Q: What does DFT (PBEsol) give for Al₂LaO₆Sc in R32 (remark: without LO-TO splitting)?
A: The ω_max(Γ) is 761 1/cm.

Task: estimate the DFT (PBEsol) result for tetragonal BCr (uniaxial strain ∥ [100]: -1.5%).
Answer: DOS within ~0.2 eV of EF 0.512 states/eV per atom and strain energy per atom 3.066 meV/atom

Task: estimate the DFT (PBEsol) result for CoNiRu in Imm2 (in the unit cell of CoNiCu).
Answer: average nearest-neighbor distance 2.456 angstrom and average Ru-site bond length (12 nearest neighbors) 2.474 angstrom

Task: estimate the LAK result for Ba₃HfO₉Ti₂ in Pmm2 (ε_biax = +1.6% in the (001) plane, all other strains zero).
Answer: theoretical band-gap energy 2.62 eV

In the lab, InP (P63mc) shows an electron mass of 0.078 m_e (nanostructure, along c, magneto-photoluminescence up to 29 T).
Task: estimate the DFT (PBE) result for wurtzite InP in P63mc (+3% uniaxial strain along [0001]) (remark: doubtful: the gap is so narrow that the bands may be inverted).
Answer: electron band mass 0.03 m_0

Task: estimate the PBE+D3(BJ) result for HgPbSe₂ in R3m (in the unit cell of PbHgTe₂).
Answer: average nearest-neighbor distance 2.797 angstrom and average Se-site bond length (3 nearest neighbors) 2.797 angstrom

Task: estimate the PBE0@PBE result for La2WO6 in P212121 (+2% uniaxial strain along [010], other dimensions held).
Answer: theoretical direct band gap 5.914 eV

Experimentally, KO3Ta (Pm-3m) has a volume of 12.69 Å³/atom (298 K, diffraction).
Q: What does r2SCAN+rVV10 give for KO₃Ta in Cmcm?
A: The mean atomic volume is 19.7 A^3/atom.

Q: What does DFT (PBE) give for N₂OZr₂ in P2₁/m?
A: The length of lattice vector a is 4.322 angstrom, the b is 3.478 angstrom, the c is 8.751 angstrom, the mass density is 5.819 g/cm3, the average nearest-neighbor distance is 2.089 angstrom and the conventional unit cell angle β is 100.6 deg.

Q: What does DFT (PBE) give for B₂CoFe₃ in Fmm2 (uniaxial strain ∥ [010]: +0.8%)?
A: The mean atomic volume is 8.9 A^3/atom.

Q: What does PET-OMAD-S (machine-learned potential) give for MnCo2 in P-3m1 (at 2.5 GPa)?
A: The lowest zone-centre optic mode frequency (negative when imaginary) is 137.7 1/cm.

Q: What does DFT (r2SCAN) give for CrF₆K₂Tl in Fm3̄m?
A: The magnetization M is 0.30 μ_B/atom.

Task: estimate the hybrid DFT (HSE06) result for Al₂GaO₆Sc in R3.
Answer: theoretical band-gap energy 6.55 eV

When CaRuO3 (Pnma) is measured, the band gap is 0 eV (a metal, no gap).
Q: What does DFT (r2SCAN) give for CaRuO3 in Cmcm?
A: The theoretical band-gap energy is 0.00 eV.

Q: What does DFT (PBE) give for Ir₄KO₈ in I4/m (ε_biax = -3% in the (001) plane, all other strains zero) (remark: doubtful)?
A: The strain energy per atom is 17.62 meV/atom.

Q: What does GFN1-xTB (tight binding) give for CSi3 in P3m1 (-2.4% uniaxial strain along [0001])?
A: The mean atomic volume is 16.1 A^3/atom.

Task: estimate the DFT (PBEsol) result for I₂NaTl in P4/mmm (in the unit cell of TlInI₂).
Answer: lowest zone-centre optic mode frequency (negative when imaginary) 15.37 1/cm

Task: estimate the HSE06@PBE result for ilmenite-type GeO₃Zn in R3̄ (under 4.5 GPa).
Answer: theoretical direct band gap 4.696 eV

Task: estimate the PBE+U result for CsNbO₉V₃ in Pmn2₁.
Answer: maximum site-projected spin moment 1.080 μB

Task: estimate the EAM (force field) result for ordered W₀.₄Mo₀.₆ in C2/m (uniaxial strain ∥ [100]: -0.75%).
Answer: strain energy per atom 1.040 meV/atom and longitudinal stress in uniaxial tension (+) or compression (−) -2.803 GPa

Q: What does DFT (PBE) give for Mo2C in P-31m?
A: The DOS within ~0.2 eV of EF is 0.680 states/eV per atom.

Task: estimate the DFT (PBE) result for HgMg₇S₆Se₂ in Cm.
Answer: mean atomic volume 24.5 A^3/atom

Task: estimate the DFT (PBE) result for CGe₂PbSi₂ in Imm2.
Answer: mean atomic volume 22.2 A^3/atom

Q: What does GW (G0W0 from PBE) give for AlInO₃ in P6₃/mmc?
A: The theoretical direct band gap is 4.432 eV.